Calculated properties

We ran r²SCAN on tetragonal Al2Cu2NbSc in I-42d, tetragonal and found that its ΔE_f is -0.22 eV/atom.
We ran r²SCAN on CuPd2F6 in P21/c and found that its largest local moment is 1.35 μB, its magnetization is 0.00 T and its min(E_non-FM) − E_FM is -71 meV per magnetic atom.
When monoclinic SnGaCa2N3 in P21/m, monoclinic is calculated with HSE06, the computed band gap is 1.83 eV.
We ran r2SCAN+rVV10 on monoclinic Ag2VAs2 in C2/m, monoclinic and found that its ΔE_f is -0.05 eV/atom.
We ran r²SCAN on rhombohedral NbSc4S8 in R-3m, rhombohedral and found that its shear modulus G is 45 GPa and its Young's modulus E is 110 GPa.
We ran HSE06 on monoclinic Ba2GeTe2Se2 in P21/m, monoclinic and found that its computed minimum vertical gap between the valence and conduction bands is 1.57 eV.
When Bi2CuInO6 in P1 is calculated with r2SCAN+rVV10, the ΔE_f is -1.25 eV/atom.
We ran r2SCAN+U on triclinic PtNiGeO5 in P1, triclinic and found that its computed minimum vertical gap between the valence and conduction bands is 1.87 eV.
When FeN in P42/mmc is calculated with r²SCAN, the largest local moment is 3.07 μB, the magnetization is 0.00 T and the min(E_non-FM) − E_FM is -179.5 meV per magnetic atom.
We ran r²SCAN on tetragonal Al2Co2Mn2SrSi2 in P4mm, tetragonal and found that its degree of spin polarisation of a current flowing in the best direction is 6 %, its maximum altermagnetic spin splitting is 0.48 eV, its average altermagnetic (AM) splitting of opposite-spin bands is 0.145 eV and its altermagnetic (AM) stabilisation energy ΔE = min(E_non-AM) − min(E_AM) is 1.5 meV per magnetic atom.
When LaBi3O6 in C2/c is calculated with r2SCAN+rVV10, the magnetization M is 0.00 Bohr magnetons per atom.
We ran r²SCAN on tetragonal IrCoTi4 in P42/mmc, tetragonal and found that its ΔE_f is -0.42 eV/atom.
When rhombohedral Bi2CaTeSe3 in R-3m, rhombohedral is calculated with r²SCAN, the ΔE_f is -0.93 eV/atom.
When hexagonal Mn2Te2Se in P63/mmc, hexagonal is calculated with r2SCAN+rVV10, the density ρ is 6.22 g/cm3, the energy above the convex hull of competing phases is 75 meV atom⁻¹, the E_coh is 3.47 eV/atom and the electronic DOS g(E_F) is 0.35 per eV per atom.
We ran r²SCAN on the (110) surface of orthorhombic FeAsTe in P21212, orthorhombic (non-spin-polarized) and found that its surface energy per unit area is 1.05 J/m^2.
We ran r²SCAN on triclinic WInN3 in P1, triclinic and found that its computed band gap is 0.00 eV.
We ran r²SCAN on orthorhombic Pt2Ta in Cmcm, orthorhombic and found that its largest local moment is 0.28 μB, its magnetization is 0.00 T, its modulus of the electron spin polarization P(E_F) is 0.00 % and its min(E_non-FM) − E_FM is -9.6 meV per magnetic atom.
In experiments on CrTe1.6 (alloy, C2/m), the saturation moment per atom is 0.9231 μB (saturation magnetization). When trigonal Cr5Te8 in P-3m1, trigonal is calculated with r²SCAN, the largest local moment is 3.36 μB, the magnetization is 0.50 T, the modulus of the electron spin polarization P(E_F) is 53 % and the min(E_non-FM) − E_FM is 11.1 meV per magnetic atom.
We ran r2SCAN+rVV10 on tetragonal Sn2Ru2Fe2NbZr in P-4m2, tetragonal and found that its largest local moment is 2.16 μB, its magnetization is 0.00 T, its modulus of the electron spin polarization P(E_F) is 0.00 % and its min(E_non-FM) − E_FM is -162 meV per magnetic atom.
In the lab, Bi2O3 (P21/c) shows a cohesive energy of 1735.6 kJ/mol, or 3.5977 eV per atom (298 K, standard enthalpy of atomisation). In the lab, Bi2O3 (α (bismite), P21/c) shows a density of 9.371 g/cm³ (298 K, X-ray density). We ran r2SCAN+rVV10 on Bi2O3 in P41212 and found that its density ρ is 9.49 g/cm3 and its E_coh is 4.05 eV/atom.
When tetragonal Mg2Cu8Ag10O15 in I41/a, tetragonal is calculated with r2SCAN+rVV10, the V/N is 13.2 Å³/atom.
When rhombohedral TcCoO3 in R3c, rhombohedral is calculated with r²SCAN, the magnetization M is 0.00 Bohr magnetons per atom.
We ran r2SCAN+rVV10 on monoclinic VMg3N2Se2 in P21/c, monoclinic and found that its density ρ is 4.25 g/cm3, its energy above the convex hull of competing phases is 233 meV atom⁻¹ and its E_coh is 4.30 eV/atom.
We ran r²SCAN on hexagonal Zr7C2 in P63/mmc, hexagonal and found that its ΔE_f is -0.46 eV/atom.